Calculated properties

face-centered cubic Pd / PBEsol / second-order elastic constant C44: 77.15 GPa; vs experiment: C44 72 GPa (fcc, 300 K)
Ti2ZrTaN4 (C2/m, monoclinic) / SevenNet-l3i5 (machine-learned potential) / atomic volume: 11 Å3/atom
Heusler SnCuRh2, +2.4% (001) biaxial strain / PBEsol / DOS near EF (about ±0.2 eV): 0.378 states/eV per atom / mean Fermi speed: 5.332 10⁵ m/s / elastic strain energy: 9.745 meV per atom / avg. in-plane stress (+ = tension): 4.487 GPa
Ga3AlN4 (Pm), +1% biaxial strain in the (001) plane / HSE06@PBE / calculated bandgap: 3.6 eV; vs experiment: Al0.25Ga0.75N (alloy): optical gap 4.2 eV (film, nanostructure, 10 K, approximate absorption edge, waveguide layer in GaN quantum dot heterostructure, photoluminescence excitation)
Os2CsO6 (Fd-3m, cubic), uniaxial strain ∥ [001]: +3%, transverse dimensions constant / PBE / DOS near EF (about ±0.4 eV): 0.675 states/eV per atom / elastic strain energy: 8.736 meV per atom / longitudinal stress in uniaxial tension (+) or compression (−): 6.401 GPa
Ta2W2CN (P2/m) / r2SCAN / lattice constant a: 4.766 angstrom / length of lattice vector b: 3.066 angstrom / unit cell dimension c: 5.330 angstrom / ρ: 16.11 g/cm^3 / ⟨dNN⟩: 2.137 angstrom / lattice angle β of the conventional cell: 90.12 °
ordered Mg0.5Zn0.5Se (R-3m, rhombohedral) / LDA / atomic volume: 19 Å3/atom
Cu2GaAlO4 (P-3m1), +2% uniaxial strain along [0001], other dimensions held / PBEsol / electron band mass: 0.52 m_0
GaCuBr4 (C2/m, monoclinic), uniaxial strain ε = -0.5% along [010] / LDA / atomic volume: 23 Å3/atom
In2Pd3PCl (R3m, rhombohedral), at 2.5 GPa / SevenNet-l3i5 (machine-learned potential) / atomic volume: 19 Å3/atom
WP (P63/mmc, hexagonal), at 10 GPa / AM05 / DOS near EF (about ±0.2 eV): 0.352 states/eV per atom / ΔH relative to the WC structure type: 65.98 meV per atom
RuTaO4 (Pmmm, orthorhombic) / HSE06 / calculated bandgap: 0.0 eV
Ta2O5 (Pmm2) / WC (remark: doubtful: it includes the strain energy of another functional's geometry) / E_f: -2.8 eV per atom; vs experiment: Ta2O5 (phase not stated): formation enthalpy -2027 kJ/mol
WSSe, nanosheet / PET-OMAD-S (machine-learned potential) (remark: without LO-TO splitting) / highest phonon wavenumber at q = 0 (without LO–TO splitting): 416 1/cm
rhombohedral NbKO3 (R3m, rhombohedral) / r2SCAN / calculated bandgap: 2.6 eV
LiRhAl2 (Fm-3m) / r2SCAN / ρ: 5.055 g/cm^3 / ⟨dNN⟩: 2.595 angstrom / lattice constant a: 5.993 angstrom / mean distance between the aluminum site and the 8 closest atoms: 2.595 angstrom; vs experiment: a = 5.977 Å (diffraction)
BiTaK2O6 (Fm-3m, cubic) / PBEsol (remark: doubtful) / hole eff. mass (directional harmonic avg.): 1.396 m_0
VO2(B), shear strain of +1.8% between the [010] and [001] directions / PBE / net spin moment: 0.3 μ_B/atom
AlIn2Sc2N5 (R3m, rhombohedral), +1.6% (0001) biaxial strain, out-of-plane dimension fixed / PBEsol / hole eff. mass (directional harmonic avg.): 0.607 m_0 / elastic strain energy: 8.514 meV per atom / avg. in-plane stress (+ = tension): 7.666 GPa
Zn2C (Fm-3m, cubic) / LDA / incompressibility: 163 GPa
SnGeSi2O8 (Cmm2, orthorhombic), uniaxial strain ∥ [100]: +3.6%, transverse dimensions constant / rigid-ion Morse (force field) / elastic strain energy: 16.25 meV per atom / longitudinal stress in uniaxial tension (+) or compression (−): 14.32 GPa
MoHfS3 (P21/m, monoclinic) / PBEsol / atomic volume: 17 Å3/atom
Hf2PbBaO6 (P4/mmm, tetragonal) / MACE-MPA-0 (machine-learned potential) / atomic volume: 15 Å3/atom
Mo2SSe2Te (P3m1, trigonal), +1.5% (0001) biaxial strain, out-of-plane dimension fixed / WC / hole eff. mass (directional harmonic avg.): 0.857 m_0